With PET-MAD-S 1.6 (machine-learned potential), we obtain for Li3Bi (space group P63/mmc) an atomic volume of 20.9 Å³/atom. With MACE-MPA-0 (machine-learned potential), we obtain for SiGe7 (space group P-43m) (-2% biaxial strain in the (110) plane) a lowest Γ-point phonon frequency excluding acoustic modes (imaginary reported as negative) of 78.63 cm^-1. Calculations on HfTeF2 (space group P4/mmm) (-1% biaxial strain in the (001) plane) with TPSS (remark: doubtful: the gap is so narrow that the bands may be crossed or inverted) yield a calculated lowest direct band-gap energy E_dir of 0.228 eV. Calculations on TiO2-II (space group Pbcn) (-0.8% uniaxial strain along [001]) with GFN1-xTB (tight binding) yield a mh* (harmonic average over directions) of 1.080 m₀, an energy relative to the unstrained structure of 0.396 meV per atom and a tension-positive uniaxial stress of -1.748 GPa. As measured, unstrained TiO2 (anatase, I41/amd) has a hole mass of 0.8 m_e (298 K). Calculations on L10 PtZn (-0.5% biaxial strain in the (001) plane) with revPBE yield a near-Fermi-level density of states (DOS, window half-width ≈ 0.2 eV) of 0.227 states/eV per atom and a ⟨vF⟩ of 11.08 10⁵ m/s. With PET-MAD-S 1.6 (machine-learned potential), we obtain for In2Te3 (space group Cc) an E_form of -0.47 eV/atom. In experiments on In2Te3 (F-43m), the formation enthalpy is -47 kcal/mol (298 K). Calculations on Sn3Ge4Si3 (space group Cm) (+2% biaxial strain in the (11-20) plane) with GFN1-xTB (tight binding) yield an energy relative to the unstrained structure of 7.167 meV per atom and an average of the two in-plane principal stresses (tension taken as positive) of 2.170 GPa. With PBEsol, we obtain for a two-dimensional crystal of GeSnS2Se2 (+1.2% biaxial strain in its plane) an average nearest-neighbor distance ⟨dNN⟩ of 2.522 Å, a thickness between the outermost atoms of 3.158 Å, a smallest first-neighbour distance of germanium of 2.486 Å and a maximum first-shell bond length around germanium of 2.549 Å. Calculations on L10 NiZn (space group P4/mmm) (-1.6% biaxial strain in the (001) plane) with PET-OMAD-S (machine-learned potential) yield a lowest Γ-point phonon frequency excluding acoustic modes (imaginary reported as negative) of 213.7 cm^-1. With PET-OMat-S (machine-learned potential), we obtain for MoWO6 (space group P4mm) (-2.4% uniaxial strain along [110]) an atomic volume of 14.1 Å³/atom. With rSCAN, we obtain for CuAu-type CuInSe2 (-2% biaxial strain in the (001) plane) an energy relative to the unstrained structure of 4.587 meV per atom and an average of the two in-plane principal stresses (tension taken as positive) of -1.423 GPa. Calculations on paraelectric hexagonal YMnO3 (spins alternating (0001) planes) with PBEsol yield a largest on-site spin moment of 3.623 μ_B and a ΔE vs. FM start of -2.36 meV per Mn atom. In experiments on YMnO3 (P63cm), the ordered moment is 3.3 μB (for Mn, 10 K, neutron powder diffraction). Calculations on a two-dimensional crystal of AgBr (on the lattice of AgI) with PBE yield an ionisation energy of 6.40 eV. Calculations on BaLa3As3S (space group P-6m2) with PBEsol yield a lowest Γ-point phonon frequency excluding acoustic modes (imaginary reported as negative) of 40.01 cm^-1. With SevenNet-0 (machine-learned potential), we obtain for Ga4AlP5 (space group Cm) (-1% biaxial strain in the (001) plane) an atomic volume of 20.7 Å³/atom. Calculations on Cu3Ni (space group I4/mmm) (-2% uniaxial strain along [100]) with PBEsol yield a ⟨vF⟩ of 5.562 10⁵ m/s, an energy relative to the unstrained structure of 1.412 meV per atom and a tension-positive uniaxial stress of -1.886 GPa.